Relaxed structures from a DFT study of interstitial Si in NbO2 (I41/a)

They can include metastable forms and reference structures, such as a clean host or a free molecule. Learned potentials proposed many of the starting structures, and made any amorphous part.

A periodic cell (32 Nb, 64 O and 1 Si atoms, charge +4), relaxed in r2SCAN with forces of up to 0.23 eV/Å left:
97
Lattice="-6.8629 -6.8629 -2.9952 -6.8629 6.8629 -2.9952 0 0 -11.981" pbc="T T T"
O -12.023 0.102 -16.427
O -10.591 -1.729 -15.187
O -10.11 1.596 -14.96
Nb -8.636 -1.657 -14.766
O -7.123 1.791 -14.817
Nb -5.178 5.013 -13.711
Nb -4.927 -1.676 -13.608
Nb -8.675 1.956 -13.595
Nb -8.121 -5.238 -13.479
O -8.528 -3.3 -13.469
Nb -11.657 -1.57 -13.524
O -8.61 3.846 -13.453
O -5.036 -3.555 -13.392
O -11.991 0.311 -13.443
O -5.121 3.073 -13.399
O -8.16 -0.119 -13.243
O -5.479 0.313 -13.229
Nb -5.271 -5.19 -12.182
Nb -8.832 -1.793 -12.152
Nb -1.88 -1.673 -12.174
O -6.574 -1.625 -12.02
Si -6.85 0.051 -11.987
O -9.999 1.68 -11.989
Nb -11.968 1.721 -11.862
O -7.126 1.714 -11.925
O -2.928 1.677 -11.905
O -6.42 5.144 -11.926
Nb -8.356 5.273 -11.888
O -3.828 -1.552 -11.844
Nb -4.777 1.837 -11.842
O -7.219 -5.248 -11.731
O -10.725 -1.695 -11.745
O -8.225 -0.233 -10.708
O -5.513 0.239 -10.695
O -8.549 3.69 -10.702
O -5.174 -3.796 -10.555
O -12.119 0.167 -10.567
O -8.637 -3.115 -10.522
O -1.583 -0.317 -10.5
O -5.025 3.258 -10.419
Nb -8.681 -5.036 -10.293
Nb -5.152 -1.917 -10.306
Nb -8.601 1.801 -10.3
Nb -12 1.665 -9.196
O -10.677 -1.632 -9.105
O -3.582 -1.617 -9.052
Nb -4.996 1.652 -9.116
Nb -8.659 5.034 -9.052
O -7.181 -5.094 -8.994
O -6.712 -1.714 -9.027
O -3.001 1.605 -8.988
O -7.021 1.761 -8.978
O -6.531 5.054 -9.032
Nb -8.711 -1.675 -8.864
O -10.097 1.579 -8.878
Nb -5.13 -1.619 -7.707
O -8.652 -3.246 -7.633
Nb -8.56 1.876 -7.624
O -8.568 -0.181 -7.455
O -12.04 0.334 -7.515
O -5.124 0.322 -7.463
O -5.096 3.042 -7.545
O -5.114 -3.618 -7.428
Nb -12.004 -1.574 -7.362
O -1.667 -0.265 -7.412
O -8.538 3.828 -7.36
Nb -5.425 4.966 -7.428
Nb -8.512 -1.73 -6.156
O -7.098 -5.086 -5.983
O -10.476 -1.794 -5.962
O -6.534 -1.772 -6.05
O -3.726 -1.78 -6.04
O -3.226 1.645 -5.967
O -9.974 1.705 -5.962
O -7.223 1.712 -6.038
O -6.627 5.178 -5.921
Nb -11.969 1.679 -5.821
Nb -5.3 1.682 -5.844
Nb -8.557 -4.956 -4.68
O -1.662 -0.346 -4.574
O -5.127 3.257 -4.606
O -5.09 -3.803 -4.493
Nb -5.261 -1.899 -4.502
O -8.499 -0.35 -4.511
O -5.224 0.175 -4.504
O -8.619 3.604 -4.537
O -8.553 -3.035 -4.396
Nb -8.572 1.607 -4.365
Nb -1.766 1.583 -4.384
O -3.712 -1.591 -3.281
O -7.119 -5.121 -3.193
Nb -5.232 1.754 -3.192
O -6.548 -1.741 -2.973
O -6.712 5.076 -3.035
O -3.284 1.63 -2.896
Nb -1.82 -1.647 -2.778
O -1.702 -0.098 -1.422

A periodic cell (32 Nb, 64 O and 1 Si atoms, charge +4), relaxed in HSE06 with forces of up to 0.17 eV/Å left:
97
Lattice="-6.8629 -6.8629 -2.9952 -6.8629 6.8629 -2.9952 0 0 -11.981" pbc="T T T"
O -12.018 0.113 -16.454
O -10.62 -1.732 -15.173
O -10.138 1.671 -14.968
O -7.119 1.787 -14.887
Nb -8.677 -1.7 -14.747
Nb -5.09 -1.706 -13.68
Nb -5.154 5.029 -13.733
Nb -8.664 1.956 -13.637
Nb -8.136 -5.279 -13.48
O -8.555 -3.327 -13.468
Nb -11.653 -1.555 -13.523
O -11.978 0.289 -13.458
O -5.139 -3.552 -13.376
O -5.108 3.092 -13.432
O -8.594 3.815 -13.447
O -8.206 -0.122 -13.263
O -5.494 0.307 -13.234
Nb -5.305 -5.19 -12.195
Nb -8.816 -1.805 -12.186
Nb -1.857 -1.674 -12.153
O -6.59 -1.608 -12.027
Si -6.865 0.065 -12.012
O -10.012 1.706 -11.981
O -3.78 -1.626 -11.926
O -7.15 1.716 -11.942
O -2.957 1.655 -11.942
Nb -4.783 1.839 -11.857
O -6.443 5.151 -11.933
O -7.241 -5.202 -11.751
O -10.705 -1.7 -11.768
Nb -11.916 1.704 -11.834
Nb -8.338 5.203 -11.825
O -8.239 -0.214 -10.737
O -5.486 0.275 -10.704
O -8.532 3.633 -10.6
O -5.188 -3.773 -10.513
O -8.647 -3.128 -10.535
O -1.594 -0.311 -10.473
O -12.066 0.188 -10.512
O -5.035 3.255 -10.464
Nb -8.663 -5.013 -10.275
Nb -5.124 -1.927 -10.325
Nb -8.581 1.744 -10.26
Nb -12.002 1.7 -9.194
Nb -4.978 1.685 -9.157
O -10.617 -1.67 -9.061
O -6.683 -1.711 -9.057
O -7.225 -5.111 -8.992
O -3.614 -1.656 -9.036
O -6.476 5.087 -8.987
O -10.08 1.647 -8.881
O -3.048 1.634 -8.948
O -7.048 1.758 -8.945
Nb -8.687 -1.728 -8.805
Nb -5.147 -1.596 -7.708
Nb -8.567 1.873 -7.587
O -5.155 -3.627 -7.476
O -8.605 -3.249 -7.533
O -8.569 -0.2 -7.464
O -1.691 -0.218 -7.466
O -12.009 0.326 -7.496
O -5.133 0.321 -7.499
O -5.101 3.057 -7.535
O -8.543 3.796 -7.452
Nb -5.378 4.961 -7.483
Nb -11.976 -1.547 -7.353
Nb -8.444 -1.717 -6.15
O -3.721 -1.759 -6.055
Nb -1.845 -1.735 -6.127
O -7.095 -5.134 -5.973
O -10.471 -1.774 -5.99
O -6.531 -1.742 -6.003
O -7.212 1.717 -5.988
O -3.17 1.691 -5.955
O -6.553 5.154 -5.983
Nb -5.313 1.689 -5.86
O -9.996 1.752 -5.927
Nb -12.017 1.705 -5.795
Nb -8.563 -4.958 -4.687
O -1.65 -0.343 -4.553
O -5.136 3.227 -4.588
O -5.119 -3.762 -4.519
O -8.552 -0.326 -4.47
O -5.171 0.197 -4.545
O -8.589 3.649 -4.501
O -8.589 -3.084 -4.428
Nb -5.182 -1.887 -4.382
Nb -8.636 1.571 -4.344
Nb -1.76 1.554 -4.348
O -7.154 -5.154 -3.187
Nb -5.228 1.75 -3.222
O -3.627 -1.614 -3.136
O -6.644 -1.719 -3.002
O -6.679 5.092 -3.036
O -3.278 1.616 -2.905
Nb -1.716 -1.694 -2.792
O -1.698 -0.166 -1.47

A periodic cell (32 Nb, 64 O and 1 Si atoms, charge +3, net moment 1 μB), relaxed in HSE06 with forces of up to 0.13 eV/Å left:
97
Lattice="-6.8629 -6.8629 -2.9952 -6.8629 6.8629 -2.9952 0 0 -11.981" pbc="T T T"
O -12.024 0.103 -16.438
O -10.592 -1.732 -15.171
O -10.132 1.632 -14.96
O -7.11 1.778 -14.879
Nb -8.627 -1.701 -14.756
Nb -5.162 5.029 -13.728
Nb -4.919 -1.69 -13.599
Nb -8.66 1.945 -13.631
Nb -8.134 -5.278 -13.472
O -8.524 -3.314 -13.471
Nb -11.643 -1.566 -13.529
O -11.995 0.278 -13.467
O -8.604 3.801 -13.464
O -5.066 -3.546 -13.405
O -5.113 3.106 -13.417
O -8.17 -0.135 -13.262
O -5.453 0.299 -13.221
Nb -5.296 -5.189 -12.197
Nb -8.822 -1.799 -12.189
Nb -1.878 -1.678 -12.194
O -6.551 -1.619 -12.009
Si -6.837 0.046 -11.996
O -10.014 1.677 -11.991
O -6.442 5.142 -11.953
O -7.144 1.698 -11.944
O -2.961 1.681 -11.924
O -10.725 -1.71 -11.78
O -3.817 -1.598 -11.841
Nb -11.929 1.695 -11.84
Nb -4.787 1.842 -11.842
Nb -8.343 5.204 -11.841
O -7.232 -5.202 -11.747
O -8.241 -0.236 -10.726
O -5.502 0.276 -10.686
O -8.562 3.627 -10.63
O -5.182 -3.78 -10.517
O -8.637 -3.12 -10.537
O -1.589 -0.3 -10.488
O -12.091 0.201 -10.517
O -5.057 3.271 -10.454
Nb -8.68 -5.01 -10.291
Nb -5.137 -1.934 -10.283
Nb -8.587 1.749 -10.27
Nb -12.007 1.705 -9.207
Nb -4.988 1.712 -9.133
Nb -8.557 5.127 -9.123
O -7.235 -5.117 -9.002
O -10.601 -1.696 -9.042
O -6.669 -1.712 -8.998
O -3.598 -1.653 -9.038
O -3.02 1.65 -8.965
O -7.059 1.74 -8.957
O -6.588 5.065 -8.996
O -10.089 1.643 -8.892
Nb -8.68 -1.722 -8.808
Nb -5.093 -1.587 -7.675
Nb -8.576 1.879 -7.597
O -5.113 3.017 -7.56
O -5.167 -3.633 -7.502
O -8.592 -3.237 -7.521
O -8.568 -0.202 -7.451
O -1.708 -0.224 -7.479
O -12.023 0.325 -7.511
O -5.125 0.341 -7.514
Nb -12.016 -1.55 -7.36
O -8.586 3.776 -7.426
Nb -5.371 5 -7.376
Nb -8.498 -1.708 -6.143
O -7.094 -5.106 -5.974
O -10.482 -1.764 -6.002
O -3.743 -1.776 -6.044
O -6.509 -1.734 -6.019
O -7.215 1.71 -5.998
O -3.165 1.7 -5.956
O -10 1.703 -5.932
Nb -5.317 1.706 -5.887
O -6.634 5.161 -5.944
Nb -12.009 1.692 -5.79
Nb -8.564 -4.973 -4.682
O -5.139 3.245 -4.612
O -5.121 -3.765 -4.473
Nb -5.21 -1.892 -4.51
O -8.52 -0.341 -4.472
O -1.687 -0.319 -4.543
O -5.181 0.226 -4.533
O -8.616 3.595 -4.51
O -8.563 -3.073 -4.427
Nb -8.629 1.591 -4.343
Nb -1.761 1.561 -4.342
O -3.706 -1.613 -3.274
O -7.15 -5.158 -3.182
Nb -5.226 1.769 -3.242
O -6.509 -1.721 -3.011
O -6.701 5.092 -3.035
O -3.283 1.659 -2.91
Nb -1.82 -1.69 -2.778
O -1.737 -0.128 -1.465

A periodic cell (32 Nb, 64 O and 1 Si atoms, charge +4), relaxed in DD-RSH-CAM with forces of up to 0.15 eV/Å left:
97
Lattice="-6.8629 -6.8629 -2.9952 -6.8629 6.8629 -2.9952 0 0 -11.981" pbc="T T T"
O -12.018 0.119 -16.452
O -10.624 -1.733 -15.164
O -10.129 1.68 -14.974
O -7.117 1.783 -14.889
Nb -8.673 -1.707 -14.75
Nb -5.09 -1.711 -13.668
Nb -5.152 5.034 -13.728
Nb -8.658 1.954 -13.641
Nb -8.145 -5.28 -13.485
O -8.553 -3.325 -13.461
Nb -11.659 -1.555 -13.52
O -11.968 0.287 -13.46
O -5.147 -3.556 -13.377
O -5.108 3.099 -13.429
O -8.59 3.81 -13.449
O -8.203 -0.129 -13.259
O -5.499 0.302 -13.22
Nb -5.297 -5.189 -12.196
Nb -8.811 -1.807 -12.185
Nb -1.851 -1.676 -12.156
O -6.589 -1.595 -12.02
Si -6.867 0.069 -12.012
O -10.016 1.715 -11.992
O -7.154 1.71 -11.95
O -3.774 -1.635 -11.921
O -2.96 1.661 -11.949
Nb -4.783 1.842 -11.857
O -6.449 5.157 -11.931
O -7.242 -5.208 -11.764
O -10.702 -1.707 -11.776
Nb -11.913 1.705 -11.832
Nb -8.34 5.201 -11.829
O -8.232 -0.201 -10.75
O -5.487 0.29 -10.707
O -8.526 3.638 -10.606
O -5.19 -3.768 -10.512
O -8.644 -3.135 -10.534
O -1.599 -0.31 -10.469
O -12.057 0.194 -10.51
O -5.04 3.251 -10.467
Nb -8.661 -5.016 -10.286
Nb -5.125 -1.929 -10.325
Nb -8.583 1.75 -10.27
Nb -12.002 1.702 -9.194
Nb -4.985 1.69 -9.154
O -10.609 -1.675 -9.058
O -6.681 -1.709 -9.063
O -7.229 -5.115 -8.999
O -3.625 -1.662 -9.032
O -7.057 1.761 -8.952
O -6.466 5.09 -8.97
O -3.057 1.637 -8.941
O -10.08 1.661 -8.883
Nb -8.679 -1.734 -8.796
Nb -5.151 -1.597 -7.705
Nb -8.565 1.869 -7.595
O -5.162 -3.629 -7.474
O -8.602 -3.246 -7.526
O -8.572 -0.204 -7.46
O -1.689 -0.231 -7.466
O -12.005 0.321 -7.495
O -5.138 0.317 -7.501
O -5.109 3.061 -7.533
Nb -5.368 4.965 -7.476
Nb -11.975 -1.548 -7.356
O -8.549 3.79 -7.448
O -3.719 -1.763 -6.058
Nb -8.447 -1.717 -6.146
Nb -1.851 -1.742 -6.122
O -7.096 -5.139 -5.974
O -10.477 -1.77 -5.984
O -6.537 -1.737 -5.993
O -7.208 1.715 -5.997
O -3.162 1.693 -5.965
O -6.554 5.154 -5.989
Nb -5.313 1.688 -5.861
O -9.995 1.751 -5.923
Nb -12.013 1.705 -5.797
Nb -8.56 -4.965 -4.69
O -1.663 -0.344 -4.554
O -5.138 3.223 -4.593
O -5.126 -3.755 -4.514
O -8.555 -0.323 -4.464
O -5.165 0.205 -4.544
O -8.583 3.652 -4.501
O -8.587 -3.093 -4.429
Nb -5.185 -1.883 -4.377
Nb -1.756 1.549 -4.36
Nb -8.632 1.571 -4.353
O -7.16 -5.161 -3.181
Nb -5.226 1.756 -3.221
O -3.633 -1.626 -3.13
O -6.638 -1.718 -2.996
O -6.673 5.098 -3.028
O -3.271 1.63 -2.911
Nb -1.721 -1.697 -2.794
O -1.703 -0.172 -1.47

A periodic cell (32 Nb, 64 O and 1 Si atoms, charge +3, net moment 1 μB), relaxed in DD-RSH-CAM with forces of up to 0.18 eV/Å left:
97
Lattice="-6.8629 -6.8629 -2.9952 -6.8629 6.8629 -2.9952 0 0 -11.981" pbc="T T T"
O -12.023 0.118 -16.453
O -10.625 -1.728 -15.161
O -10.135 1.67 -14.97
O -7.116 1.786 -14.902
Nb -8.658 -1.709 -14.752
Nb -5.108 -1.711 -13.687
Nb -5.144 5.034 -13.735
Nb -8.658 1.943 -13.643
Nb -8.15 -5.275 -13.477
O -8.547 -3.324 -13.463
Nb -11.68 -1.569 -13.529
O -11.993 0.277 -13.459
O -8.584 3.798 -13.452
O -5.142 -3.556 -13.389
O -5.107 3.108 -13.425
O -8.201 -0.129 -13.259
O -5.504 0.293 -13.215
Nb -5.299 -5.189 -12.199
Nb -8.821 -1.804 -12.19
Nb -1.861 -1.674 -12.14
O -6.595 -1.607 -12.016
Si -6.864 0.056 -12.002
O -10.019 1.7 -11.999
O -7.155 1.7 -11.951
O -6.444 5.148 -11.959
O -3.774 -1.639 -11.923
O -2.971 1.666 -11.94
Nb -4.794 1.834 -11.85
O -7.238 -5.211 -11.761
O -10.718 -1.718 -11.792
Nb -11.919 1.701 -11.838
Nb -8.344 5.201 -11.828
O -8.232 -0.212 -10.746
O -5.497 0.277 -10.703
O -8.558 3.633 -10.632
O -5.187 -3.762 -10.514
O -8.636 -3.132 -10.539
O -1.589 -0.309 -10.473
O -12.063 0.215 -10.511
O -5.063 3.256 -10.462
Nb -8.673 -5.013 -10.297
Nb -5.117 -1.922 -10.312
Nb -8.589 1.759 -10.277
Nb -4.989 1.703 -9.134
Nb -8.546 5.115 -9.106
O -7.246 -5.118 -9.003
O -10.557 -1.698 -9.049
O -6.649 -1.712 -9.031
O -3.597 -1.651 -9.042
O -3.031 1.638 -8.963
O -7.066 1.743 -8.965
O -6.584 5.058 -8.983
O -10.086 1.651 -8.899
Nb -8.64 -1.726 -8.786
Nb -5.089 -1.6 -7.66
Nb -8.575 1.872 -7.61
O -5.098 3.002 -7.553
O -5.177 -3.63 -7.503
O -8.581 -3.236 -7.503
O -1.701 -0.239 -7.471
O -12.009 0.321 -7.508
O -5.136 0.333 -7.518
Nb -11.981 -1.553 -7.368
O -8.563 -0.198 -7.439
O -8.58 3.772 -7.409
Nb -5.312 5.005 -7.392
Nb -5.148 -5.145 -6.203
Nb -8.432 -1.712 -6.135
O -7.101 -5.136 -5.969
O -10.473 -1.761 -5.995
O -3.724 -1.771 -6.043
O -6.515 -1.728 -6
O -7.221 1.723 -5.985
O -3.15 1.695 -5.959
O -6.603 5.172 -5.973
O -10.006 1.737 -5.918
Nb -5.325 1.7 -5.897
Nb -12.017 1.704 -5.8
Nb -8.57 -4.972 -4.687
O -5.137 3.24 -4.63
O -5.123 -3.762 -4.493
O -8.556 -0.323 -4.456
O -1.675 -0.33 -4.535
O -5.174 0.231 -4.54
O -8.606 3.65 -4.48
O -8.592 -3.092 -4.429
Nb -5.138 -1.879 -4.416
Nb -1.761 1.55 -4.354
Nb -8.643 1.574 -4.356
O -7.166 -5.165 -3.179
Nb -5.226 1.778 -3.245
O -3.627 -1.601 -3.14
O -6.634 -1.711 -3.022
O -6.669 5.097 -3.024
O -3.281 1.644 -2.915
Nb -1.717 -1.696 -2.778
O -1.73 -0.164 -1.451

A periodic cell (32 Nb and 64 O atoms), relaxed in HSE06 with forces of up to 0.20 eV/Å left:
96
Lattice="-6.8629 -6.8629 -2.9952 -6.8629 6.8629 -2.9952 0 0 -11.981" pbc="T T T"
O -12.007 0.116 -16.432
O -10.6 -1.724 -14.97
O -10.135 1.718 -14.966
O -7.058 1.721 -14.941
Nb -8.703 -1.69 -14.791
Nb -5.129 -1.594 -13.671
Nb -8.611 1.863 -13.653
Nb -5.128 5.01 -13.648
Nb -8.29 -5.291 -13.513
O -8.498 -3.241 -13.49
O -12.023 0.314 -13.491
O -5.099 0.35 -13.469
O -5.081 3.054 -13.461
O -8.581 3.758 -13.455
O -5.181 -3.567 -13.443
O -8.561 -0.17 -13.421
Nb -12.001 -1.581 -13.3
Nb -5.305 -5.156 -12.2
Nb -1.842 -1.728 -12.175
Nb -8.417 -1.711 -12.141
O -10.47 -1.729 -11.952
O -6.513 -1.687 -11.966
O -3.742 -1.725 -11.975
O -9.982 1.711 -11.993
O -7.177 1.721 -11.953
O -3.045 1.718 -11.957
O -6.515 5.121 -11.983
O -7.247 -5.163 -11.822
Nb -11.878 1.711 -11.82
Nb -5.3 1.711 -11.837
Nb -8.422 5.145 -11.809
O -5.157 -3.771 -10.503
O -8.591 -3.083 -10.488
O -8.587 -0.324 -10.494
O -1.631 -0.311 -10.518
O -12.036 0.182 -10.466
O -5.107 0.194 -10.532
O -5.109 3.238 -10.539
O -8.594 3.608 -10.534
Nb -8.618 -4.986 -10.273
Nb -5.137 -1.871 -10.331
Nb -8.589 1.576 -10.279
Nb -4.967 1.713 -9.175
O -7.071 -5.14 -9.018
O -10.621 -1.712 -8.998
O -6.675 -1.703 -9.038
O -3.605 -1.702 -9.038
O -10.137 1.717 -8.955
O -7.059 1.728 -8.956
O -3.056 1.711 -9.028
O -6.675 5.104 -8.954
Nb -8.714 -1.714 -8.811
Nb -5.138 -1.575 -7.682
Nb -5.134 4.991 -7.657
Nb -8.617 1.863 -7.638
O -5.17 -3.617 -7.467
O -8.576 -3.247 -7.466
O -8.592 -0.185 -7.459
O -1.727 -0.194 -7.507
O -12.028 0.312 -7.504
O -5.147 0.333 -7.499
O -5.133 3.074 -7.489
O -8.594 3.771 -7.482
Nb -12 -1.573 -7.316
Nb -5.309 -5.153 -6.17
Nb -8.423 -1.711 -6.173
Nb -1.853 -1.724 -6.172
O -7.239 -5.144 -5.998
O -10.47 -1.753 -5.969
O -6.515 -1.707 -5.996
O -3.766 -1.729 -6.005
O -7.236 1.703 -6.007
O -3.274 1.696 -5.985
O -6.511 5.136 -6.006
O -10.025 1.718 -5.95
Nb -12.011 1.706 -5.792
Nb -5.328 1.708 -5.833
Nb -8.423 5.143 -5.827
Nb -1.722 1.556 -4.666
O -5.16 -3.77 -4.514
O -8.573 -3.082 -4.495
O -8.578 -0.331 -4.507
O -1.708 -0.347 -4.505
O -5.139 0.191 -4.533
O -5.14 3.231 -4.537
O -8.557 3.606 -4.543
Nb -8.699 -4.976 -4.433
Nb -5.135 -1.879 -4.342
Nb -8.632 1.57 -4.346
O -7.14 -5.138 -3.234
Nb -5.098 1.71 -3.179
O -6.665 -1.679 -3.052
O -3.61 -1.704 -3.048
O -3.085 1.713 -2.988
O -6.663 5.075 -2.96
O -1.699 -0.201 -1.515

A periodic cell (32 Nb and 64 O atoms), relaxed in DD-RSH-CAM with forces of up to 0.13 eV/Å left:
96
Lattice="-6.8629 -6.8629 -2.9952 -6.8629 6.8629 -2.9952 0 0 -11.981" pbc="T T T"
O -12.01 0.115 -16.435
O -10.593 -1.725 -14.977
O -10.128 1.714 -14.979
O -7.06 1.716 -14.939
Nb -8.7 -1.694 -14.791
Nb -5.129 -1.598 -13.665
Nb -8.614 1.853 -13.658
Nb -5.126 5.013 -13.648
Nb -8.273 -5.295 -13.517
O -8.495 -3.24 -13.486
O -12.017 0.307 -13.487
O -5.102 0.344 -13.47
O -5.086 3.055 -13.462
O -8.581 3.745 -13.453
O -5.18 -3.569 -13.443
O -8.562 -0.177 -13.419
Nb -11.994 -1.584 -13.302
Nb -5.301 -5.158 -12.204
Nb -1.836 -1.731 -12.178
Nb -8.431 -1.711 -12.138
O -6.524 -1.69 -11.964
O -3.736 -1.728 -11.976
O -9.989 1.711 -11.999
O -3.011 1.715 -11.975
O -6.515 5.117 -11.973
O -10.477 -1.734 -11.935
O -7.174 1.718 -11.945
O -7.25 -5.166 -11.826
Nb -11.881 1.709 -11.821
Nb -5.307 1.709 -11.842
Nb -8.425 5.137 -11.81
O -5.156 -3.766 -10.505
O -8.592 -3.095 -10.486
O -8.589 -0.318 -10.493
O -1.625 -0.308 -10.513
O -12.041 0.186 -10.469
O -5.102 0.2 -10.54
O -5.097 3.226 -10.542
O -8.595 3.607 -10.537
Nb -8.617 -4.993 -10.278
Nb -5.139 -1.868 -10.335
Nb -8.596 1.576 -10.281
Nb -4.964 1.709 -9.176
O -7.076 -5.142 -9.022
O -10.624 -1.715 -9.004
O -6.674 -1.705 -9.045
O -3.612 -1.706 -9.037
O -7.068 1.724 -8.962
O -3.058 1.706 -9.029
O -6.672 5.099 -8.968
O -10.138 1.714 -8.944
Nb -8.715 -1.716 -8.815
Nb -5.141 -1.579 -7.683
Nb -5.15 4.991 -7.658
Nb -8.61 1.856 -7.638
O -5.178 -3.622 -7.465
O -8.579 -3.244 -7.469
O -8.596 -0.192 -7.459
O -1.726 -0.207 -7.506
O -12.029 0.303 -7.502
O -5.15 0.326 -7.502
O -5.137 3.074 -7.494
O -8.596 3.763 -7.483
Nb -12.006 -1.579 -7.317
Nb -5.294 -5.152 -6.173
Nb -8.428 -1.713 -6.176
Nb -1.853 -1.73 -6.169
O -7.237 -5.15 -6.001
O -10.476 -1.759 -5.967
O -6.524 -1.709 -5.994
O -3.761 -1.734 -6.012
O -7.23 1.7 -6.014
O -3.269 1.695 -5.989
O -6.52 5.136 -6.005
O -10.021 1.717 -5.943
Nb -12.011 1.704 -5.793
Nb -5.322 1.705 -5.837
Nb -8.427 5.137 -5.828
Nb -1.718 1.554 -4.668
Nb -8.696 -4.975 -4.458
O -5.162 -3.764 -4.516
O -8.57 -3.085 -4.492
O -8.576 -0.33 -4.507
O -1.711 -0.346 -4.514
O -5.137 0.194 -4.538
O -5.141 3.222 -4.54
O -8.554 3.609 -4.543
Nb -8.626 1.566 -4.357
Nb -5.137 -1.875 -4.344
O -7.148 -5.144 -3.232
Nb -5.11 1.708 -3.176
O -6.661 -1.682 -3.053
O -3.613 -1.705 -3.052
O -3.085 1.71 -2.994
O -6.661 5.073 -2.956
O -1.699 -0.212 -1.514

A periodic cell (32 Nb, 64 O and 1 Si atoms, charge +3, net moment 1 μB), relaxed in HSE06 with forces of up to 0.18 eV/Å left:
97
Lattice="-6.8629 -6.8629 -2.9952 -6.8629 6.8629 -2.9952 0 0 -11.981" pbc="T T T"
O -12.02 0.113 -16.452
O -10.62 -1.73 -15.171
O -10.145 1.665 -14.966
O -7.12 1.789 -14.898
Nb -8.667 -1.704 -14.751
Nb -5.102 -1.704 -13.696
Nb -5.149 5.028 -13.739
Nb -8.665 1.943 -13.638
Nb -8.134 -5.274 -13.475
O -8.546 -3.325 -13.469
Nb -11.67 -1.569 -13.529
O -11.997 0.278 -13.46
O -8.586 3.803 -13.452
O -5.138 -3.553 -13.391
O -5.111 3.1 -13.432
O -8.205 -0.126 -13.265
O -5.503 0.3 -13.23
Nb -5.306 -5.188 -12.194
Nb -8.825 -1.804 -12.186
Nb -1.866 -1.671 -12.139
O -6.597 -1.619 -12.025
Si -6.863 0.056 -12
O -10.019 1.693 -11.99
O -6.436 5.143 -11.956
O -3.783 -1.628 -11.929
O -7.15 1.712 -11.943
O -2.961 1.66 -11.932
Nb -4.788 1.833 -11.851
O -10.719 -1.712 -11.778
Nb -11.928 1.7 -11.84
Nb -8.338 5.204 -11.828
O -7.236 -5.207 -11.747
O -8.236 -0.219 -10.735
O -5.494 0.268 -10.697
O -8.56 3.629 -10.631
O -5.188 -3.766 -10.517
O -8.636 -3.126 -10.534
O -1.585 -0.308 -10.477
O -12.074 0.205 -10.515
O -5.054 3.259 -10.458
Nb -8.679 -5.011 -10.288
Nb -5.117 -1.919 -10.312
Nb -8.588 1.755 -10.269
Nb -12.012 1.711 -9.199
Nb -4.981 1.697 -9.138
Nb -8.549 5.116 -9.112
O -7.242 -5.117 -8.996
O -10.567 -1.695 -9.049
O -6.651 -1.711 -9.028
O -3.586 -1.646 -9.048
O -3.021 1.634 -8.97
O -7.056 1.742 -8.959
O -6.574 5.054 -9.003
O -10.088 1.638 -8.895
Nb -8.645 -1.719 -8.793
Nb -5.081 -1.599 -7.668
Nb -8.575 1.875 -7.605
O -5.092 3.005 -7.557
O -5.181 -3.63 -7.502
O -8.585 -3.242 -7.509
O -1.701 -0.228 -7.469
O -12.009 0.325 -7.507
O -5.134 0.333 -7.514
Nb -11.978 -1.55 -7.363
O -8.563 -0.193 -7.439
O -8.577 3.778 -7.406
Nb -5.325 4.998 -7.396
Nb -8.431 -1.715 -6.137
O -7.099 -5.137 -5.969
O -10.469 -1.765 -5.998
O -3.714 -1.775 -6.048
O -6.511 -1.728 -6.008
O -7.225 1.725 -5.98
O -6.601 5.18 -5.96
O -10.005 1.74 -5.92
Nb -5.325 1.703 -5.897
O -3.163 1.693 -5.949
Nb -8.571 -4.966 -4.684
O -5.137 3.243 -4.622
O -5.12 -3.767 -4.5
O -8.554 -0.326 -4.463
O -1.667 -0.334 -4.533
O -5.177 0.221 -4.545
O -8.609 3.648 -4.482
O -8.592 -3.085 -4.427
Nb -5.141 -1.881 -4.421
Nb -1.765 1.549 -4.349
Nb -8.646 1.574 -4.348
O -7.157 -5.161 -3.187
Nb -5.231 1.769 -3.245
O -3.629 -1.587 -3.138
O -6.639 -1.708 -3.028
O -6.676 5.093 -3.036
O -3.288 1.63 -2.91
Nb -5.16 -5.16 -2.804
Nb -1.718 -1.69 -2.776
O -1.725 -0.158 -1.45
